DFT-PBEsol run on K4PtNi (No. 166), +2% uniaxial strain parallel to [1-100] finished: mean atomic volume = 36.2 A^3/atom
PET-MAD-S 1.6 (machine-learned potential) run on ScTe (No. 194), +2% uniaxial strain parallel to [0001] finished: mean atomic volume = 25.5 A^3/atom; vs lab value: unstrained ScTe (P63/mmc): volume = 24.71 Å³/atom (293 K, diffraction)